In the lab, BaTiSe3 (P31c) shows a band gap of 0.2 eV (lowest absorption edge in polarised infrared transmission). We ran mBJ+SOC on BaTiSe3 [P3m1] and found that its calculated bandgap is 0.91 eV.
We ran r2SCAN+rVV10 on Se2S [P1] (-1.2% biaxial strain in the (001) plane) and found that its electron effective mass is 0.36 m₀.